Relaxed structures from a DFT study of interstitial Pt in MoS2 (R3m)

They can include metastable forms and reference structures, such as a clean host or a free molecule. Learned potentials proposed many of the starting structures, and made any amorphous part.

A periodic cell (Mo16PtS32, charge +4), relaxed in HSE06 with forces of up to 0.12 eV/Å left:
49
Lattice="6.3508 -3.6667 -6.1949 0 7.3333 -6.1949 6.3508 3.6667 6.1949" pbc="T T T"
Pt 7.937 4.574 -9.199
S 4.756 0.885 -7.708
S 6.33 3.632 -7.728
Mo 3.188 1.816 -6.168
Mo 6.39 1.787 -6.204
Mo 9.493 1.787 -6.201
Mo 4.766 4.597 -6.203
Mo 6.317 7.309 -6.207
Mo 9.564 7.309 -6.208
Mo 7.941 4.571 -6.149
S 6.428 -1.91 -4.686
S 4.78 0.904 -4.654
S 7.939 0.868 -4.652
S 6.351 3.648 -4.663
S 9.53 3.648 -4.662
S 3.194 3.656 -4.654
S 1.588 6.448 -4.703
S 4.743 6.408 -4.66
S 7.941 6.414 -4.659
S 11.137 6.409 -4.66
S 4.763 -0.933 -1.575
S 3.205 1.824 -1.555
S 12.675 1.824 -1.555
S 1.591 4.545 -1.57
S 7.94 10.017 -1.568
S 4.766 10.065 -1.576
S 7.94 -0.881 -1.514
S 6.345 1.836 -1.519
S 9.534 1.836 -1.519
S 4.774 4.552 -1.512
S 7.94 4.57 -1.506
S 3.206 7.295 -1.535
S 6.361 7.304 -1.52
S 9.52 7.305 -1.521
Mo 3.178 -0.035 -0.061
Mo 1.589 2.722 -0.053
Mo 4.779 2.733 0.03
Mo 7.94 2.729 0.02
Mo 11.101 2.733 0.029
Mo 6.344 5.482 0.029
Mo 7.94 8.206 0.022
Mo 4.765 8.261 -0.007
S 3.098 1.755 1.511
S 6.355 1.805 1.544
S 9.525 1.806 1.543
S 4.75 4.569 1.543
S 6.337 7.323 1.542
S 7.941 4.564 1.558
Mo 6.351 3.631 6.132

A periodic cell (Mo16PtS32, charge +3, net moment 1 μB), relaxed in HSE06 with forces of up to 0.12 eV/Å left:
49
Lattice="6.3508 -3.6667 -6.1949 0 7.3333 -6.1949 6.3508 3.6667 6.1949" pbc="T T T"
Pt 7.938 4.545 -9.188
S 4.757 6.381 -7.764
S 3.157 3.647 -7.691
S 6.287 3.615 -7.705
S 7.94 6.42 -7.736
Mo 3.182 1.812 -6.157
Mo 6.362 1.787 -6.188
Mo 4.753 4.588 -6.173
Mo 7.94 4.552 -6.158
Mo 11.128 4.589 -6.174
Mo 6.322 7.299 -6.222
Mo 9.56 7.299 -6.221
Mo 1.589 4.55 -6.14
S 6.408 -1.861 -4.713
S 7.941 0.864 -4.663
S 9.527 3.641 -4.65
S 4.75 6.425 -4.658
S 7.94 6.403 -4.679
S 11.13 6.424 -4.657
S 1.592 6.498 -4.687
S 4.771 0.883 -4.646
S 3.188 3.649 -4.626
S 6.353 3.641 -4.649
S 3.205 1.827 -1.577
S 12.674 1.827 -1.574
S 1.588 4.578 -1.561
S 4.773 10.049 -1.57
S 6.355 1.821 -1.543
S 9.527 1.821 -1.542
S 4.785 4.565 -1.522
S 7.941 4.579 -1.505
S 11.095 4.563 -1.519
S 3.241 7.282 -1.513
S 6.372 7.315 -1.497
S 7.94 10.022 -1.545
Mo 3.185 -0.018 -0.06
Mo 1.591 2.736 -0.073
Mo 4.79 2.734 -0.004
Mo 7.941 2.721 0.002
Mo 11.092 2.732 0
Mo 3.168 5.455 0.005
Mo 6.349 5.479 0.036
S 3.126 1.806 1.479
S 6.354 1.799 1.523
S 9.525 1.798 1.525
S 4.759 4.55 1.547
S 7.94 4.547 1.559
S 6.341 7.315 1.568
Mo 6.346 3.648 6.136

A periodic cell (Mo16PtS32, charge +2, net moment 2 μB), relaxed in HSE06 with forces of up to 0.15 eV/Å left:
49
Lattice="6.3508 -3.6667 -6.1949 0 7.3333 -6.1949 6.3508 3.6667 6.1949" pbc="T T T"
Pt 7.937 4.579 -9.166
S 4.75 0.91 -7.72
S 6.285 3.628 -7.721
Mo 3.181 1.833 -6.175
Mo 6.361 1.809 -6.192
Mo 4.749 4.6 -6.193
Mo 7.941 4.585 -6.185
S 6.4 -1.861 -4.711
S 7.94 0.887 -4.664
S 6.355 3.669 -4.668
S 9.526 3.669 -4.668
S 4.739 6.431 -4.665
S 7.94 6.416 -4.669
S 11.142 6.431 -4.666
S 1.59 6.463 -4.714
S 4.769 0.913 -4.647
S 3.179 3.67 -4.647
S 4.775 -0.923 -1.565
S 3.203 1.848 -1.572
S 12.677 1.848 -1.572
S 1.589 4.593 -1.562
S 7.94 10.049 -1.573
S 7.94 -0.835 -1.529
S 6.353 1.85 -1.529
S 9.527 1.849 -1.528
S 4.779 4.577 -1.526
S 7.94 4.585 -1.514
S 3.245 7.294 -1.527
S 6.365 7.322 -1.528
S 9.515 7.322 -1.528
Mo 3.183 -0.006 -0.065
Mo 1.59 2.756 -0.064
Mo 6.328 0.006 -0.001
Mo 9.553 0.005 -0.001
Mo 7.941 2.745 0.017
Mo 4.779 2.755 0.006
Mo 11.103 2.755 0.007
Mo 3.17 5.476 0.002
Mo 6.35 5.5 0.02
Mo 7.941 8.232 0.007
Mo 4.781 8.267 0.002
S 3.13 1.805 1.484
S 6.349 1.83 1.546
S 9.532 1.83 1.546
S 4.761 4.58 1.547
S 6.351 7.337 1.547
S 7.941 4.581 1.556
S 4.754 2.744 4.63
Mo 6.347 3.66 6.129

A periodic cell (Mo16PtS32, charge +2), relaxed in DD-RSH-CAM:
49
Lattice="6.3508 -3.6667 -6.1949 0 7.3333 -6.1949 6.3508 3.6667 6.1949" pbc="T T T"
Mo 6.382 3.661 -12.334
S 6.36 3.65 -7.752
S 4.762 6.381 -7.775
S 7.966 6.392 -7.732
S 11.112 6.393 -7.526
Mo 6.35 1.81 -6.22
Mo 9.505 1.835 -6.222
Mo 4.763 4.558 -6.227
Mo 7.94 4.562 -6.202
Mo 3.167 7.277 -6.232
Mo 6.358 7.277 -6.231
Mo 11.113 4.527 -6.136
Mo 9.494 7.328 -6.138
S 4.762 0.91 -4.681
S 7.932 0.903 -4.694
S 3.184 3.646 -4.682
S 6.341 3.646 -4.682
S 4.762 6.384 -4.702
S 6.342 -1.814 -4.645
S 9.492 3.64 -4.641
S 1.613 6.377 -4.647
S 7.912 6.377 -4.646
S 11.113 6.399 -4.606
S 3.163 1.805 -1.557
S 6.361 1.805 -1.557
S 1.576 4.572 -1.57
S 4.761 4.575 -1.552
S 7.947 4.571 -1.57
S 11.113 4.556 -1.552
S 9.515 7.316 -1.558
S 9.54 1.793 -1.532
S 12.685 1.793 -1.532
S 3.188 7.335 -1.533
S 6.336 7.335 -1.533
S 7.908 10.058 -1.538
Mo 1.555 2.733 -0.033
Mo 4.762 2.722 -0.023
Mo 7.969 2.733 -0.032
Mo 11.113 2.725 -0.004
Mo 6.371 5.501 -0.027
Mo 9.526 5.477 -0.025
Mo 7.936 8.228 -0.007
S 3.08 1.76 1.458
S 6.444 1.76 1.459
S 7.943 4.569 1.501
S 4.762 4.671 1.467
S 9.533 1.852 1.55
S 6.383 7.307 1.554
Pt 4.762 2.728 2.693

A periodic cell (Mo16PtS32, charge +1, net moment 1 μB), relaxed in DD-RSH-CAM:
49
Lattice="6.3508 -3.6667 -6.1949 0 7.3333 -6.1949 6.3508 3.6667 6.1949" pbc="T T T"
Mo 6.382 3.663 -12.322
S 6.36 3.653 -7.756
S 4.762 6.385 -7.779
S 7.971 6.397 -7.729
S 11.113 6.394 -7.522
Mo 6.347 1.813 -6.229
Mo 4.763 4.561 -6.23
Mo 7.941 4.563 -6.201
Mo 3.171 7.28 -6.236
Mo 6.354 7.28 -6.236
Mo 11.113 4.524 -6.127
Mo 9.494 7.33 -6.127
S 4.762 0.91 -4.686
S 7.929 0.902 -4.698
S 3.186 3.641 -4.687
S 6.338 3.641 -4.687
S 4.762 6.387 -4.7
S 6.347 -1.809 -4.642
S 9.488 3.626 -4.642
S 1.623 6.376 -4.644
S 7.902 6.376 -4.644
S 11.113 6.396 -4.597
S 3.172 1.812 -1.556
S 6.351 1.812 -1.556
S 1.575 4.571 -1.58
S 4.761 4.564 -1.554
S 7.948 4.57 -1.58
S 11.113 4.551 -1.56
S 9.514 7.32 -1.561
S 9.539 1.785 -1.533
S 3.192 7.338 -1.532
S 6.331 7.338 -1.532
S 7.903 10.064 -1.534
Mo 1.557 2.739 -0.04
Mo 4.762 2.725 -0.016
Mo 7.968 2.738 -0.04
Mo 11.113 2.725 -0.006
Mo 3.151 5.497 -0.037
Mo 6.375 5.497 -0.037
Mo 9.529 5.479 -0.034
Mo 7.935 8.23 -0.007
S 3.065 1.753 1.478
S 6.458 1.754 1.479
S 7.946 4.568 1.497
S 4.762 4.683 1.481
S 9.528 1.857 1.552
S 6.387 7.292 1.553
Pt 4.762 2.724 2.7
S 6.335 5.452 4.661

A periodic cell (Mo16PtS32), relaxed in DD-RSH-CAM with forces of up to 0.20 eV/Å left:
49
Lattice="6.3508 -3.6667 -6.1949 0 7.3333 -6.1949 6.3508 3.6667 6.1949" pbc="T T T"
Mo 6.383 3.685 -12.307
S 6.36 3.677 -7.758
S 9.55 3.694 -7.723
S 7.979 6.424 -7.724
S 11.114 6.413 -7.523
Mo 7.91 -0.901 -6.237
Mo 6.345 1.835 -6.234
Mo 9.499 1.845 -6.237
Mo 4.763 4.585 -6.231
Mo 7.941 4.584 -6.201
Mo 3.175 7.304 -6.237
Mo 6.35 7.304 -6.238
Mo 11.113 4.541 -6.115
Mo 9.493 7.351 -6.114
S 4.762 0.933 -4.688
S 7.926 0.923 -4.695
S 3.189 3.66 -4.69
S 6.336 3.66 -4.69
S 4.763 6.412 -4.694
S 6.35 -1.782 -4.637
S 9.482 3.633 -4.641
S 1.634 6.395 -4.64
S 7.892 6.396 -4.642
S 11.112 6.413 -4.59
S 4.761 -0.923 -1.583
S 1.574 4.59 -1.583
S 7.949 4.59 -1.584
S 11.113 4.568 -1.565
S 9.513 7.344 -1.564
S 3.185 1.842 -1.544
S 6.337 1.842 -1.545
S 9.539 1.796 -1.531
S 12.687 1.795 -1.529
S 4.761 4.569 -1.546
S 6.324 7.362 -1.528
S 7.895 10.091 -1.528
Mo 4.762 2.748 0.002
Mo 11.113 2.746 -0.007
Mo 7.965 2.765 -0.044
Mo 6.377 5.511 -0.044
Mo 9.531 5.502 -0.039
Mo 7.935 8.25 -0.006
S 3.039 1.762 1.521
S 6.484 1.763 1.52
S 7.949 4.589 1.498
S 4.763 4.725 1.518
S 9.524 1.884 1.556
S 6.393 7.299 1.554
Pt 4.766 2.735 2.691

A periodic cell (Mo16PtS32, charge +4), relaxed in DD-RSH-CAM:
49
Lattice="6.3508 -3.6667 -6.1949 0 7.3333 -6.1949 6.3508 3.6667 6.1949" pbc="T T T"
Pt 7.937 4.575 -9.196
S 4.764 6.401 -7.768
S 4.757 0.887 -7.708
S 6.327 3.631 -7.722
Mo 3.187 1.817 -6.167
Mo 6.392 1.785 -6.202
Mo 9.491 1.785 -6.199
Mo 4.766 4.597 -6.202
Mo 6.317 7.31 -6.205
Mo 9.564 7.311 -6.206
Mo 7.941 4.571 -6.146
S 6.425 -1.91 -4.692
S 4.78 0.903 -4.655
S 7.939 0.866 -4.651
S 6.351 3.648 -4.662
S 9.531 3.647 -4.661
S 3.192 3.657 -4.655
S 1.588 6.443 -4.709
S 4.741 6.409 -4.66
S 7.941 6.415 -4.657
S 11.139 6.41 -4.66
S 3.205 1.824 -1.556
S 12.675 1.824 -1.557
S 1.591 4.545 -1.57
S 7.94 10.016 -1.57
S 4.764 10.065 -1.574
S 7.94 -0.875 -1.507
S 6.346 1.836 -1.519
S 9.533 1.835 -1.519
S 4.773 4.553 -1.511
S 7.94 4.57 -1.505
S 3.209 7.293 -1.529
S 6.36 7.304 -1.521
S 9.521 7.305 -1.522
Mo 3.177 -0.035 -0.064
Mo 1.589 2.72 -0.055
Mo 4.779 2.733 0.028
Mo 7.94 2.729 0.02
Mo 11.101 2.733 0.026
Mo 6.345 5.482 0.03
Mo 7.94 8.204 0.019
Mo 4.766 8.261 -0.005
S 3.101 1.755 1.505
S 6.354 1.807 1.544
S 9.526 1.808 1.543
S 4.75 4.569 1.542
S 6.338 7.324 1.542
S 7.941 4.563 1.557
Mo 6.351 3.631 6.129

A periodic cell (Mo16PtS32, charge +3, net moment 1 μB), relaxed in DD-RSH-CAM:
49
Lattice="6.3508 -3.6667 -6.1949 0 7.3333 -6.1949 6.3508 3.6667 6.1949" pbc="T T T"
Pt 7.938 4.546 -9.185
S 4.759 6.381 -7.763
S 3.158 3.647 -7.692
S 6.286 3.614 -7.699
Mo 3.183 1.812 -6.157
Mo 6.362 1.786 -6.185
Mo 4.752 4.587 -6.17
Mo 7.94 4.553 -6.155
Mo 11.129 4.588 -6.172
Mo 6.321 7.302 -6.22
Mo 9.561 7.302 -6.219
Mo 1.589 4.548 -6.144
S 6.405 -1.861 -4.72
S 7.941 0.862 -4.663
S 4.749 6.426 -4.658
S 7.94 6.406 -4.677
S 11.132 6.425 -4.658
S 1.591 6.492 -4.696
S 4.77 0.882 -4.647
S 3.187 3.65 -4.627
S 6.353 3.641 -4.648
S 9.528 3.641 -4.649
S 3.206 1.826 -1.578
S 12.674 1.826 -1.576
S 1.588 4.578 -1.559
S 4.771 10.049 -1.568
S 7.94 -0.907 -1.533
S 6.355 1.821 -1.543
S 9.526 1.821 -1.542
S 4.784 4.566 -1.521
S 7.941 4.58 -1.504
S 11.096 4.564 -1.519
S 3.243 7.281 -1.506
S 6.37 7.314 -1.497
S 7.94 10.021 -1.549
Mo 3.185 -0.019 -0.063
Mo 1.59 2.734 -0.076
Mo 4.79 2.734 -0.007
Mo 7.941 2.721 0.002
Mo 11.092 2.733 -0.003
Mo 3.168 5.453 0.007
Mo 6.349 5.478 0.036
S 3.128 1.806 1.473
S 6.353 1.801 1.524
S 9.526 1.801 1.525
S 4.759 4.549 1.546
S 7.94 4.547 1.557
S 6.342 7.316 1.567
Mo 6.346 3.647 6.133

A periodic cell (Mo16PtS32, charge +2, net moment 2 μB), relaxed in DD-RSH-CAM with forces of up to 0.17 eV/Å left:
49
Lattice="6.3508 -3.6667 -6.1949 0 7.3333 -6.1949 6.3508 3.6667 6.1949" pbc="T T T"
Pt 7.937 4.579 -9.167
S 4.75 0.911 -7.72
S 6.283 3.627 -7.714
Mo 3.181 1.833 -6.175
Mo 6.361 1.807 -6.191
Mo 4.748 4.601 -6.191
Mo 7.941 4.585 -6.181
S 6.398 -1.86 -4.717
S 7.94 0.886 -4.663
S 6.354 3.669 -4.666
S 9.527 3.668 -4.666
S 4.738 6.432 -4.665
S 7.94 6.418 -4.667
S 11.143 6.432 -4.666
S 1.59 6.46 -4.72
S 4.768 0.913 -4.648
S 3.178 3.67 -4.648
S 4.776 -0.923 -1.564
S 3.203 1.848 -1.574
S 12.677 1.848 -1.573
S 1.589 4.594 -1.561
S 7.94 10.049 -1.575
S 7.94 -0.833 -1.522
S 6.354 1.849 -1.529
S 9.527 1.849 -1.529
S 4.779 4.578 -1.526
S 7.94 4.585 -1.514
S 3.247 7.293 -1.521
S 6.364 7.322 -1.528
S 9.516 7.322 -1.528
Mo 3.183 -0.006 -0.068
Mo 1.59 2.755 -0.066
Mo 6.327 0.006 0
Mo 9.554 0.006 0
Mo 7.941 2.745 0.017
Mo 4.78 2.756 0.004
Mo 11.101 2.755 0.005
Mo 3.17 5.474 0.004
Mo 6.35 5.5 0.02
Mo 7.941 8.231 0.005
Mo 4.782 8.267 0.004
S 3.133 1.807 1.478
S 6.349 1.831 1.545
S 9.532 1.831 1.545
S 4.762 4.579 1.547
S 6.352 7.337 1.547
S 7.941 4.581 1.555
S 4.754 2.744 4.63
Mo 6.347 3.66 6.126
